Simulation summary

LuCl3, sheet
functional: PW91
VBM depth below vacuum: 8.11 eV

yttrium scandium indium oxide (YScIn2O6) in No. 164
functional: DFT (PBE)
remark: doubtful
hole eff. mass (directional harmonic avg.): 1.811 m_0

HfO2 in C2/m
functional: MACE-MPA-0 (machine-learned potential)
mean atomic volume: 14.8 Å³/atom
measured: HfO2 (P21/c): volume 11.53 Å³/atom (diffraction)

Ga5AlN6 in P31m, +3% biaxial strain in the (0001) plane
functional: DFT (PBEsol)
unit-cell edge length a: 5.653 Å
unit-cell edge length c: 5.081 Å
ρ: 5.428 g/cm³
mean NN distance: 1.944 Å
minimum first-shell coordination distance d_min of Al: 1.905 Å
longest center-to-vertex distance in the Al coordination polyhedron: 1.930 Å

titanium dioxide in No. 152, -0.75% [0001] uniaxial strain
functional: GFN1-xTB (tight binding)
ΔE vs. the undeformed cell: 0.130 meV/atom
σ_uniaxial (tensile > 0): -0.346 GPa

Ga3AlN4 in Pm, at 16 GPa
functional: DFT (PBEsol)
conduction-band effective mass: 0.24 m_0

SRO in No. 74
functional: DFT-LDA
net magnetization: 0.32 Bohr magnetons per atom
measured: SrRuO3 (orthorhombic perovskite, Pnma): saturation moment per atom 0.32 μB (single crystal, magnetization)

titanium niobium aluminum carbide (TiNbAlC) in No. 164, +1.2% [0001] uniaxial strain
functional: r2SCAN meta-GGA
average strain perpendicular to the loading direction: -0.240 %

cadmium indium aluminum oxide (CdInAlO4) in No. 160, +2% [11-20] uniaxial strain
functional: DFT (PBEsol)
remark: doubtful: the differences between the cells may be largely numerical noise or rounding
hole eff. mass (directional harmonic avg.): 2.659 m_0

In2Ga3NAs4 in No. 160
functional: PET-OMAD-S (machine-learned potential)
mean atomic volume: 22.5 Å³/atom

C15 LuAl2
functional: r2SCAN meta-GGA
unit-cell edge length a: 7.706 Å
ρ: 6.645 g/cm³
mean NN distance: 2.881 Å
measured: a = 7.742 Å (powder XRD), density 6.552 g/cm³ (X-ray density)

scandium yttrium nitride (Sc2YN3) in No. 164
functional: DFT (PBE)
remark: doubtful: it includes the strain energy of another functional's geometry
formation energy from the elements: -1.80 eV/atom

PbTiO2S in Pmm2
functional: MACE-MPA-0 (machine-learned potential)
remark: doubtful: it relaxed to a cell whose proportions differ from the given one's by over 8%
mean atomic volume: 17.3 Å³/atom

Ga4Se3S in No. 156, +2% (0001) biaxial strain, out-of-plane dimension fixed
functional: PBE+D3(BJ)
computed VBM–CBM gap: 0.57 eV

iridium nickel germanide (IrNiGe2) in No. 31, +3% (001) biaxial strain, out-of-plane dimension fixed
functional: DFT (PBE)
mean NN distance: 2.457 Å
minimum first-shell coordination distance d_min of Ir: 2.468 Å
longest center-to-vertex distance in the Ir coordination polyhedron: 3.095 Å

tantalum titanium silicide (TaTi3Si4) in No. 47
functional: DFT (PBE)
density of states within about 0.2 eV of the Fermi energy: 0.556 states/eV per atom